Computed values

## hexagonal close-packed strontium (10-10), t_film = 14.5 Å
LDA (VWN) results
remark: doubtful: it includes the strain energy of another functional's geometry
γ_surf: 0.39 J/m^2

## Ga4AlAs5 (Cm), (010) surface, 4.0 Å film
r2SCAN results
CBM depth below vacuum: 3.64 eV

## monoclinic Ge1 Se1 Sn1 Te1 (010) (Cm, #8), t_film = 8.4 Å
PBEsol results
CBM depth below vacuum: 4.05 eV

## rhombohedral gallium phosphide (R-3m, #166), neutral P interstitial, simulation box of 28 atoms
PBE results
remark: doubtful
total magnetic moment per cell: 0.344 Bohr magnetons
maximum site-projected spin moment: 0.052 Bohr magnetons

## Pb4CdSTe4 (R3m)
HSE06 results
theoretical smallest direct gap: 1.103 eV

## monoclinic Ge5 Si1 (P2_1, #4), Bi-on-Si substitution, 1 out of 4
PBE results
theoretical E_LUMO − E_HOMO: 0.000 eV

## hexagonal Ta1 Te4 W1 (P-6m2, #187), neutral vacant W site, simulation box of 24 atoms
r²SCAN+rVV10 results
D(E) averaged from about 0.4 eV below to about 0.4 eV above E_F: 0.610 states/eV per atom

## PtMo3Se8 (Pmm2), neutral Mo vacancy (site 2 of 3), 24-atom cell, from the pure elements
rVV10 results
formation enthalpy: 2.00 eV

## trigonal Mo1 S1 Se1 (P-3m1, #164)
PBE+D3(BJ) results
unit-cell edge length a: 3.212 Å
c: 12.41 Å
crystallographic density D_x: 6.200 g/cc
nearest-neighbor distance averaged over all atoms: 2.444 Å
mean interlayer distance: 6.205 Å

## CaCu5-type lanthanum pentanickel (P6/mmm, #191)
r2SCAN results
D(E) averaged from about 0.4 eV below to about 0.4 eV above E_F: 0.869 states/eV per atom
spin polarization near the Fermi level: -55.22 %
maximum site-projected spin moment: 0.465 Bohr magnetons

## trigonal Cd2 Mg1 O3 (11-20) (P3m1, #156), t_film = 7.0 Å
PET-MAD-S 1.6+D3(BJ) (machine-learned potential) results
γ_surf: 1.14 J/m^2

## Y2ScInN4 (R3m)
PBEsol results
E_f: -1.40 eV atom⁻¹

## rhombohedral Fe1 Ni1 O6 Ti2 (R3, #146)
PBEsol results
unit-cell edge length a: 5.023 Å
c: 13.71 Å
crystallographic density D_x: 5.090 g/cc
nearest-neighbor distance averaged over all atoms: 1.914 Å
mean Ti–neighbor distance (6 nearest neighbors): 1.982 Å

## monoclinic Ir1 Si2 Ti1 (100) (P2_1/m, #11), t_film = 9.2 Å
LDA results
D(E) averaged from about 0.2 eV below to about 0.2 eV above E_F: 0.675 states/eV per atom

## Zn3Sn (Pmmn), Ga substituting for Zn (next to 3 Sn and 7 Zn), 16.7% Ga
PBE results
unit-cell edge length a: 4.245 Å
lattice parameter b: 5.448 Å
c: 6.727 Å
avg. dopant–NN distance (10 neighbors): 2.898 Å
ΔV_atom/V_atom: 2.689 %

## Ge1 Se2 Sn1, two-dimensional (2D) nanosheet
LDA results
valence band maximum below the vacuum level: 4.60 eV

## cubic rubidium hexafluorosilicate (Fm-3m, #225), Cl-on-F substitution, 1 out of 24
r2SCAN results
remark: doubtful
unit-cell edge length a: 8.479 Å
d_avg (doped site to nearest atom): 2.252 Å

## monoclinic gadolinium orthogallate (001) (C2/m, #12), t_film = 11.6 Å
PBEsol results
theoretical E_gap: 1.74 eV

## rhombohedral Ge1 Mg2 O6 Sn1 (R3, #146), Sb-on-Sn substitution, 1 out of 4
AM05 results
total magnetic moment per cell: 0.925 Bohr magnetons
maximum site-projected spin moment: 0.214 Bohr magnetons

## Cs1 Rb1, (010) slab, thickness ≈ 13 Å, indices referred to the ordered cell
r2SCAN results
work function: 2.16 eV

## D023 zirconium trialuminide (100), t_film = 8.0 Å
SevenNet-l3i5 (machine-learned potential) results
γ_surf: 1.45 J/m^2

## zincblende gallium antimonide (110) (F-43m, #216), t_film = 6.6 Å
PBE+D3(BJ) results
valence band maximum below the vacuum level: 4.60 eV
experimental value: ionisation energy = 4.91 eV ((110) face)

## AlIn3As2Sb2 (Fmm2)
PBE results
alloy formation enthalpy from the P-4m2 parent compounds In2AsSb and Al2AsSb: 4.653 meV/atom

## rhombohedral Al2 Ga1 In2 Sb5 (11-20) (R3m, #160), t_film = 4.5 Å
PBE results
valence band maximum below the vacuum level: 4.95 eV